Calculated properties

The (11-20) surface of NaLiBe2As2 [P-3m1, No. 164] (d_slab = 7.6 Å) was studied in HSE06, where its calculated E_g^dir equals 2.050 eV.

The (010) surface of Cd2Zn3S4Se [Imm2] (7.9 Å film) was studied in HISS, where its calculated E_g^dir equals 2.902 eV.

Within r²SCAN, the (101) surface of BeAg2I4 [I-42m] (11.2 Å film) is found to have a calculated E_g^dir of 3.280 eV.

Within BEEF-vdW, a sheet of NbSe2Cl2 [P-1] (1 layer) is found to have a calculated E_g^dir of 1.276 eV.

Cs2GeF2Cl4 [I4/mmm, No. 139] was studied in HSEsol+SOC, where its calculated E_g^dir equals 4.703 eV.

A 2D slab of HfSTe [P2_1/m, No. 11] (number of layers: 2) was studied in r²SCAN+D3(BJ) (remark: doubtful: the gap is so narrow that the bands may be crossed or inverted), where its calculated E_g^dir equals 0.498 eV.

The (101) surface of RbCaCl3 [P4/mbm, No. 127] (d_slab = 8.7 Å) was studied in LDA, where its calculated E_g^dir equals 4.508 eV.

The (11-20) surface of RbK5P2 [P3m1, No. 156] (d_slab = 8.5 Å) was studied in r²SCAN+D3(BJ)-ATM (remark: doubtful: the gap is so narrow that the bands may be crossed or inverted), where its calculated E_g^dir equals 0.123 eV.

Within r²SCAN, the (001) surface of Sr2Sn [Pnma, No. 62] (d_slab = 15.0 Å) is found to have a calculated E_g^dir of 0.365 eV.

A sheet of Pt2S3Se [Cm] (2 layers) was studied in HSE06+D3, where its calculated E_g^dir equals 1.959 eV.

Within r²SCAN, Pb5Se2Te3 [I4/mmm, No. 139] is found to have a calculated E_g^dir of 0.749 eV.

The (110) surface of Pb4SSe2Te [P4/mmm, No. 123] (d_slab = 6.2 Å) was studied in HISS+SOC, where its calculated E_g^dir equals 1.308 eV.

The (010) surface of CsSnFBr2 [P2_1/m, No. 11] (d_slab = 6.6 Å) was studied in HSE06 (remark: doubtful: the cells may differ in a second way, such as a distortion that only some of them made, so their differences needn't come from the stated change), where its calculated E_g^dir equals 4.255 eV.

Within LDA, a 2D slab of Sb6Se4Te5 [C2/m, No. 12] (1L nanosheet) is found to have a calculated E_g^dir of 0.611 eV.

The (11-20) surface of Be2HgZnTe4 [P3m1, No. 156] (d_slab = 6.3 Å) was studied in HISS, where its calculated E_g^dir equals 2.731 eV.

Within SCAN+rVV10, RbHgF2Br [P2_1/m, No. 11] is found to have a calculated E_g^dir of 2.752 eV.

The (11-20) surface of SrCuAs [P6_3/mmc, No. 194] (d_slab = 6.3 Å) was studied in HSE06, where its calculated E_g^dir equals 0.858 eV.

Within HISS, KIBr2 [R-3m] is found to have a calculated E_g^dir of 3.614 eV.

Within HSE06, the (010) surface of double perovskite Sr2YTaO6 (d_slab = 11.7 Å) is found to have a calculated E_g^dir of 4.856 eV. As measured, bulk Sr2YTaO6 (P21/c) has a band gap of 4.7 eV (powder, diffuse reflectance).

AgBr3 [R-3m] was studied in HSEsol, where its calculated E_g^dir equals 1.138 eV.

Within HLE16, TlCuZrSe3 [Cmcm, No. 63] is found to have a calculated E_g^dir of 0.744 eV.

A (001)-oriented film of InVO4 (roughly 7 angstroms thick) was studied in HSE06, where its calculated E_g^dir equals 3.183 eV.

Within HISS+SOC, MgCdZnTe3 [Cm, No. 8] is found to have a calculated E_g^dir of 2.274 eV.

Within HSE06, the (110) surface of antifluorite Rb2O (d_slab = 14.2 Å) is found to have a calculated E_g^dir of 1.770 eV.